{"formula": "orthorhombic MnF2 (manganese fluoride)", "sg": "Aea2, no. 41", "xc": "r2SCAN+U", "current spin polarization along the optimal direction [%]": 0.0, "maximum altermagnetic spin splitting [eV]": 0.00, "mean altermagnetic band splitting [eV]": 0.000, "energy by which the lowest altermagnetic ordering is favored over its best non-AM competitor [meV per magnetic atom]": -2.8}
{"formula": "hexagonal Sc3Pd3GeAs2", "sg": "P-62m, no. 189", "xc": "r²SCAN", "net spin moment [Bohr magnetons per atom]": 0.00}
{"formula": "RbCoCl3", "sg": "P63/mmc", "xc": "r2SCAN+rVV10", "largest atomic magnetic moment [μB]": 2.58, "magnetisation μ0M [T]": 0.00, "measured": "ordered moment 3.19 μB (for Co, 1.5 K, neutron powder diffraction)"}
{"formula": "hexagonal CsMgSb (cesium magnesium antimonide)", "sg": "P6_3/mmc, no. 194", "xc": "r²SCAN", "calculated minimum vertical gap between the valence and conduction bands [eV]": 1.24}
{"formula": "LiAgMnS2", "sg": "Fdd2", "xc": "BEEF-vdW", "net spin moment [Bohr magnetons per atom]": 0.00}
{"formula": "Sc2O2(SO4)", "sg": "C2/c", "xc": "r2SCAN+rVV10", "V/N [Å³ per atom]": 10.1}
{"formula": "trigonal Na2TeBr6", "sg": "P-31m, no. 162", "xc": "HSEsol", "V/N [Å³ per atom]": 33.5}
{"formula": "LaMoBO6", "sg": "P21", "xc": "r2SCAN+rVV10", "E_form [eV/atom]": -2.86}
{"formula": "monoclinic PbBe(OH)4", "sg": "P2_1, no. 4", "xc": "r2SCAN+rVV10", "mass density [g/cc]": 5.27, "energy relative to the most stable decomposition products [meV atom⁻¹]": 32, "cohesive energy Ec [eV/atom]": 4.25}
{"formula": "tetragonal Ba2CuO2I2", "sg": "I4/mmm, no. 139", "xc": "r²SCAN", "largest atomic magnetic moment [μB]": 0.49, "magnetisation μ0M [T]": 0.00, "magnetic energy difference ΔE = E_other − EFM (lowest-energy other order) [meV per magnetic atom]": -60}
{"formula": "trigonal Ti4Al2CN", "sg": "P-3m1, no. 164", "xc": "r²SCAN", "V/N [Å³ per atom]": 13.5}
{"formula": "monoclinic Rb2CuInCl6 (rubidium copper indium chloride)", "sg": "Cc, no. 9", "case": "spin-unpolarized", "xc": "HSEsol", "calculated minimum vertical gap between the valence and conduction bands [eV]": 2.58, "mass density [g/cc]": 3.56}
{"formula": "TmLu3C2O2", "sg": "R-3m", "xc": "r²SCAN", "mass density [g/cc]": 11.02, "energy relative to the most stable decomposition products [meV atom⁻¹]": 5, "electronic density of states at the Fermi level N(EF) [per eV per atom]": 0.02}
{"formula": "orthorhombic RbEuBr3 (rubidium europium bromide)", "sg": "Pnma, no. 62", "xc": "HSE", "calculated energy gap [eV]": 3.27}
{"formula": "orthorhombic KCuO (potassium copper oxide)", "sg": "Cmcm, no. 63", "xc": "GGA-PBE", "net spin moment [Bohr magnetons per atom]": 0.00}
{"formula": "PtPoO4", "sg": "C2/m", "xc": "r2SCAN+rVV10", "V/N [Å³ per atom]": 14.1}